r²SCAN0 predicts that D024 Pd₃Ti has a cell volume per atom of 14 Å3/atom. In experiments on Pd3Ti (Pm-3m), the volume is 13.94 Å³/atom (diffraction). HSEsol predicts that rutile O₂Sn in #136 has a heat of formation of -1.8 eV atom⁻¹. In experiments on it, the formation enthalpy is -138.8 kcal/mol (rutile). r²SCAN+D3 gives CaTaO2N in Pmc21 a heat of formation of -2.7 eV atom⁻¹. PBE0 predicts that enargite-type Cu₃PS₄ has a cell length a of 7.293 Å, a cell length b of 6.341 Å and a unit cell dimension c of 6.078 Å. As measured, Cu3PS4 (Pmn21) has a = 7.289, b = 6.334, c = 6.083 Å (single crystal, 296 K, single-crystal XRD, on the paper's own axes). RPBE gives α-AlBO₄Pb a c33 of 110 GPa, a c44 of 65.3 GPa and a c66 of 47.2 GPa. LC-ωPBE gives NaH3Se2O6 in P21/c (on the r2SCAN structure) a calculated minimum direct band gap of 11.53 eV. Experimentally, it has an optical gap of 4.95 eV (α, single crystal, 293 K, optical absorption edge). optB88-vdW predicts that ISSc in #59 has a cell length a of 3.910 Å, a cell length b of 5.083 Å and a unit cell dimension c of 8.923 Å. vdW-DF2 predicts that rock-salt FRb has a bulk modulus of 29 GPa. When FRb (Fm-3m) is measured, the bulk modulus is 26.2 GPa. HSE06 with spin-orbit coupling gives AsNaS₂ in #14 (r2SCAN-optimized structure) a calculated bandgap of 2.0 eV. In the lab, AsNaS2 (P21/c) shows a band gap of 2.23 eV. revPBE+D3 gives BPt₂ in #194 a net magnetic moment μ of 0.0 Bohr magnetons per atom. HSEsol predicts that EuGeS₄Zn in #70 has a calculated bandgap of 0.9 eV. As measured, EuGeS4Zn (orthorhombic, Fdd2) has a band gap of 2.26 eV (single crystal). revPBE gives KNbO₃ in #221 a cell length a of 4.050 Å. In the lab, it shows a = 4.023 Å (cubic). LAK gives pseudo-hollandite Cr₅Se₈Tl a heat of formation of -0.8 eV atom⁻¹. PBE0 gives zircon-type LuVO4 in I41/amd a calculated minimum direct band gap of 5.36 eV. Experimentally, LuVO4 (I41/amd) has an optical gap of 3.76 eV (at an unstated temperature, by optical absorption, on a single crystal). optB88-vdW predicts that hercynite (Al₂FeO₄) has a cell length a of 8.185 Å. As measured, it has a = 8.146 Å (polycrystal, X-ray diffraction). MS2 predicts that tetragonal Na₃S₄Sb has a cell length a of 7.122 Å and a unit cell dimension c of 7.269 Å. In the lab, Na3S4Sb (P-421c) shows a = 7.165, c = 7.29 Å (diffraction).